Simulation summary

According to PBEsol, ZrWO5 (zirconium tungsten oxide) (space group Pm, no. 6) has a calculated minimum direct band gap of 0.888 eV.
According to PBE0, 2H-copper indium oxide (space group P6_3/mmc, no. 194) (shear strain of +1.2% between the [11-20] and [0001] directions) has a calculated minimum direct band gap of 3.185 eV.
At the r2SCAN level, Hf4SO7 (space group P1) (+2% uniaxial strain along [010]) shows a calculated minimum direct band gap of 3.767 eV.
According to r2SCAN+rVV10, stishovite (SiO2) (space group P42/mnm) has a calculated minimum direct band gap of 6.082 eV. When SiO2 (P42/mnm) is measured, the optical gap is 8.75 eV (single crystal, 290 K, optical absorption threshold).
At the GFN1-xTB (tight binding) level, ordered Ge0.125Si0.875C (space group P3m1, no. 156) ([0001] axis strained uniaxially by +2%) shows a calculated minimum direct band gap of 3.167 eV.
At the PBE level, Zn6SSe5 (space group P3m1) shows a calculated minimum direct band gap of 1.215 eV.
According to HSE06@PBE, K4OI2 (space group I4/mmm, no. 139) has a calculated minimum direct band gap of 2.717 eV.
According to PBEsol+D3, ordered Cd0.25Mg0.75Se (space group Amm2, no. 38) has a calculated minimum direct band gap of 1.921 eV.
At the PBE level, RbLiGe2Cl6 (space group P4/mmm, no. 123) (P = 3 GPa) shows a calculated minimum direct band gap of 0.323 eV.
At the PBE0@PBE level, spinel trisilicon tetranitride shows a calculated minimum direct band gap of 5.456 eV. In experiments on it, the band gap is 5.05 eV (γ, spinel).
At the LDA+U level, Cu2GaAlO4 (copper gallium aluminum oxide) (space group P-3m1, no. 164) (+3.6% (10-10) biaxial strain, out-of-plane dimension fixed) shows a calculated minimum direct band gap of 2.266 eV.
According to HSE06, SnZrS4 (space group P-3m1) has a calculated minimum direct band gap of 2.449 eV.
According to LDA, TlVO3 (thallium(I) metavanadate) (space group Pbcm, no. 57) has a calculated minimum direct band gap of 2.703 eV.
At the PBEsol level, 3R-MoS2 (space group R3m) shows a calculated minimum direct band gap of 1.808 eV.
At the rev-vdW-DF2 level, ordered GaSe0.5S0.5 (space group P-6m2, no. 187) (-3.6% (0001) biaxial strain, out-of-plane dimension fixed) shows a calculated minimum direct band gap of 1.727 eV.
At the r2SCANh level, SrPbAsI (space group R3m, no. 160) shows a calculated minimum direct band gap of 2.116 eV.
According to PBE, Ba2ZnSb2 (barium zinc antimonide) (space group Ibam, no. 72) ((001) in-plane biaxial strain of -1%) has a calculated minimum direct band gap of 0.600 eV.
According to PBEsol0, ordered ZnSe0.8Te0.2 (space group I-4m2, no. 119) has a calculated minimum direct band gap of 2.563 eV.
At the PBE0 level, LaTeCl (space group P4/nmm, no. 129) ([110] axis strained uniaxially by -2.4%) shows a calculated minimum direct band gap of 1.720 eV.
According to PBE0@PBE, Y4AsO4Cl (space group P2/m, no. 10) ([010] axis strained uniaxially by -0.5%) has a calculated minimum direct band gap of 2.656 eV.
According to PBE0@PBE, SrCaZr2O6 (strontium calcium zirconium oxide) (space group Imm2, no. 44) (P = 5 GPa) has a calculated minimum direct band gap of 6.473 eV.
At the PBEsol+D3 level, Cu2In2S3Se (space group C2) (-1.5% biaxial strain in the (001) plane, other dimensions held) (remark: doubtful: the gap is so narrow that the bands may be crossed or inverted) shows a calculated minimum direct band gap of 0.050 eV. In experiments on CuInS1.5Se0.5 (alloy, I-42d), the band gap is 1.3 eV (film, spray pyrolysis).
At the GW (G₀W₀@PBE) level, hexagonal H2CdO2 ([0001] axis strained uniaxially by -1.5%) shows a calculated minimum direct band gap of 3.771 eV.
At the PBE0 level, ScAuO2 (scandium gold oxide) (space group R-3m, no. 166) (P = 10 GPa) shows a calculated minimum direct band gap of 3.094 eV.
At the HSE06 level, Mg3PAs (space group Cmme, no. 67) ([001] axis strained uniaxially by +1.2%) shows a calculated minimum direct band gap of 1.249 eV.
At the HSE03 level, nitratine (nitrate of soda) (-3% (0001) biaxial strain, out-of-plane dimension fixed) shows a calculated minimum direct band gap of 5.052 eV.
At the PBEsol level, Cu4NCl (space group P-43m, no. 215) shows a calculated minimum direct band gap of 0.879 eV.
According to GW (G₀W₀@PBE), MgPbSSe (space group R3m, no. 160) has a calculated minimum direct band gap of 1.700 eV.
At the HSE06 level, Na6NI3 (space group Fm-3m, no. 225) shows a calculated minimum direct band gap of 1.523 eV.
According to PBE, ordered Sc0.6Al0.4N (space group Immm, no. 71) has a calculated minimum direct band gap of 1.098 eV.
According to HSE06@PBE, AlIn2GaN4 (aluminum indium gallium nitride) (space group Cm, no. 8) has a calculated minimum direct band gap of 1.720 eV.
At the PBEsol level, MgCd2ZnS4 (space group Cm) shows a calculated minimum direct band gap of 1.620 eV.